DFT results

tetragonal FeMnVTi (P4mm, tetragonal) was studied in SevenNet-l3i5 (machine-learned potential), where its elastic stiffness coefficient c44 equals 24.36 GPa, its Poisson's ratio (Hill) equals 0.407, its speed of sound (longitudinal, polycrystalline) equals 5.857 km s⁻¹, its speed of sound (shear waves, polycrystal) equals 2.320 km s⁻¹ and its Debye temperature (elastic) equals 336.9 K.

Within PBEsol, half-Heusler TiPtGe (F-43m) is found to have a cell volume per atom of 17.3 Å^3/atom.

Within PBE+D3(BJ), monoclinic Bi2O2ClBr (P21/m, monoclinic) is found to have a heat of formation of -1.35 eV per atom.

Within PBEsol, HfTiGe2Si2 (C2) is found to have a N(E) within ~0.4 eV of E_F of 0.338 states/eV per atom.

Within HSE06@PBE, the (100) surface of Li2HfO3 (C2/m) (9.3 Å film) is found to have a computed energy gap of 6.13 eV.

In experiments on LaSO (Cmce), the volume is 19.43 Å³/atom (diffraction). orthorhombic LaSO (Cmce, orthorhombic) was studied in MACE-MPA-0 (machine-learned potential), where its cell volume per atom equals 19.6 Å^3/atom.

The (100) surface of MnGaSn (P4/nmm) (10.1 Å film) was studied in LDA, where its ⟨d_NN⟩ equals 2.509 Å, its slab thickness d between the centres of the outermost atoms equals 8.574 Å and its minimum nearest-neighbour distance equals 2.409 Å.

A neutral Se monovacancy (V(Se)) (next to 1 Mg and 3 Zn) in trigonal ZnMgSe2 (P3m1, trigonal) (36-atom cell) was studied in PBE, where its computed largest E_g near the Fermi energy equals 1.338 eV and its computed energy separation between the highest filled and lowest empty states equals 1.338 eV.

Experiment gives Mg3P2 (cubic, Ia-3) a formation enthalpy of -466 kJ/mol. Within PBEsol, trigonal magnesium phosphide (P-3m1, trigonal) is found to have a heat of formation of -0.65 eV per atom.

YAl3P2N2 (Cm) was studied in SCAN (remark: doubtful: it includes the strain energy of another functional's geometry), where its heat of formation equals -1.09 eV per atom.

SnSiO4 (I-4) was studied in PBE, where its unit-cell parameter a equals 5.319 Å, its cell parameter along the c axis equals 7.829 Å, its theoretical density equals 3.161 g cm⁻³, its ⟨d_NN⟩ equals 1.700 Å and its minimum nearest-neighbour distance equals 1.650 Å.

Within PBEsol, trigonal Al2GaSrSi (P-3m1, trigonal) is found to have a N(E) within ~0.4 eV of E_F of 0.328 states/eV per atom.